At the DD-r²SCANH level, C$_{6}$H$_{3}$F$_{5}$O$_{3}$Se (P$\bar{1}$, #2) (pressurized to 1 GPa) shows a calculated smallest direct gap of 6.509 eV. According to DSH, ZrS$_{2}$ (P6$_{3}$mc, #186) (+1% biaxial strain parallel to (0001)) has a calculated smallest direct gap of 2.695 eV. In the lab, TaSrNO2 (I4/mcm) shows a band gap of 2.1 eV. According to HSE, TaSrNO$_{2}$ (Ima2, #46) has a calculated smallest direct gap of 1.801 eV. At the HSE06+D3(BJ) level, Hf2PtS2Se4 (Cm) (-1% uniaxial strain along [001]) shows a calculated smallest direct gap of 1.645 eV. According to LDA, O1-NiO$_{2}$ has a calculated smallest direct gap of 1.149 eV. According to LDA, SrBaSb$_{2}$O$_{6}$ (Cm, #8) (same cell size and shape as BaSrBi$_{2}$O$_{6}$) has a calculated smallest direct gap of 1.739 eV. At the HSE level, zinc-blende TiC shows a calculated smallest direct gap of 1.150 eV. At the r²SCAN level, GeSb$_{4}$STe$_{6}$ (P$\bar{3}$m1, #164) shows a calculated smallest direct gap of 0.352 eV. At the HSE06@PBE level, W3MoO12 (Pmm2) shows a calculated smallest direct gap of 1.999 eV. At the MS1 level, In2AlGaSe6 (R3m) shows a calculated smallest direct gap of 0.955 eV. According to GGA-PBEsol, Cs2SnPbSe6 (P1) (-2% biaxial strain in the (001) plane) has a calculated smallest direct gap of 0.455 eV. At the r²SCAN+D3(BJ) level, PdNa$_{2}$I$_{6}$ (R$\bar{3}$, #148) shows a calculated smallest direct gap of 0.917 eV. In experiments on GaCuS2 (I-42d), the band gap is 2.53 eV (with an exciton binding energy of 29 meV added, extrapolated to 0 K, by photoluminescence, on a single crystal). According to GGA-PBEsol, chalcopyrite GaCuS$_{2}$ (I$\bar{4}$2d, #122) (-3% [110] uniaxial strain) has a calculated smallest direct gap of 0.764 eV. According to LDA, ilmenite-type ZnGeO$_{3}$ (R$\bar{3}$, #148) (strained +1.5% in shear between [1$\bar{1}$00] and [0001]) has a calculated smallest direct gap of 2.699 eV. According to HSE06+D3, PtSnZrS$_{6}$ (P3m1, #156) (+1% biaxial strain parallel to (0001)) has a calculated smallest direct gap of 2.015 eV, an energy relative to the unstrained cell of 2.426 meV/atom and a mean in-plane stress, positive in tension of 1.835 GPa. According to evGW0@r²SCAN, Sc2GaAlN4 (I-4) has a calculated smallest direct gap of 4.329 eV. According to HSE, Bi$_{2}$Ba$_{2}$O$_{5}$ (P2$_{1}$/c, #14) (pressurized to 4.5 GPa) has a calculated smallest direct gap of 2.912 eV. According to evGW0@r²SCAN, ZnAuAgSiTe$_{4}$ (I$\bar{4}$, #82) has a calculated smallest direct gap of 0.617 eV. According to vdW-DF-cx, Ca2NbN3 (C2/c) (-1% biaxial strain in the (010) plane) has a calculated smallest direct gap of 2.393 eV. At the HSE06+D3 level, C8H6S2 (P21/c) (+1.5% uniaxial strain along [001]) shows a calculated smallest direct gap of 3.590 eV, a hole mass (harmonic mean over directions) of 4.848 m_e, an energy relative to the unstrained cell of 0.027 meV/atom and a uniaxial stress, positive in tension of 0.004 GPa. Experiment gives unstrained VLuO4 (I41/amd) a band gap of 3.76 eV (optical absorption). According to HSE, scheelite-type VLuO$_{4}$ (+3% [110] uniaxial strain) has a calculated smallest direct gap of 3.997 eV and a median energy of the optical transitions of 8.280 eV. At the HSE level, HfTl$_{2}$Br$_{5}$I (I4mm, #107) shows a calculated smallest direct gap of 3.693 eV and a median energy of the optical transitions of 7.002 eV. According to HSE, BaCF (C2/m, #12) has a calculated smallest direct gap of 4.814 eV. In experiments on MoO3 (orthorhombic alpha-MoO3, Pnma), the smallest direct gap is 3.2 eV (nanostructure, diffuse reflectance spectroscopy). At the HSE level, α-MoO$_{3}$ (Pnma, #62) shows a calculated smallest direct gap of 3.979 eV. When Ga0.6In0.4As (alloy, F-43m) is measured, the band gap is 0.9 eV (polycrystal, direct, n-type, extrapolated to 0 K, optical absorption). At the revPBE0 level, Ga$_{3}$In$_{2}$As$_{5}$ (Imm2, #44) ((001)-plane biaxial strain: +3%, cell clamped out of plane) shows a calculated smallest direct gap of 0.838 eV. At the GGA-PBEsol level, GaAuNa$_{2}$F$_{6}$ (C2/m, #12) (same cell size and shape as Ag$_{2}$AuGaF$_{6}$) shows a calculated smallest direct gap of 2.915 eV. According to GGA-PBEsol, TaNa$_{2}$CsSe$_{3}$S (Cm, #8) has a calculated smallest direct gap of 2.028 eV. According to HSE, Sr4TeSe3 (P4/mmm) has a calculated smallest direct gap of 2.750 eV. At the HSE level, Y2Si2Se7 (C2/m) shows a calculated smallest direct gap of 1.892 eV. According to HSE, antifluorite Be$_{2}$C has a calculated smallest direct gap of 5.166 eV. At the mBJ level, Ti$_{3}$Sr$_{2}$BaO$_{9}$ (P$\bar{3}$m1, #164) shows a calculated smallest direct gap of 2.953 eV. Measurements on unstrained SnCdP2 (chalcopyrite, I-42d) find a band gap of 1.17 eV (298 K, direct). According to HSE, chalcopyrite SnCdP$_{2}$ (I$\bar{4}$2d, #122) (-1% biaxial strain parallel to (100)) has a calculated smallest direct gap of 1.234 eV, a hole mass (harmonic mean over directions) of 0.188 m_e, an energy relative to the unstrained cell of 1.599 meV/atom and a mean in-plane stress, positive in tension of -0.928 GPa.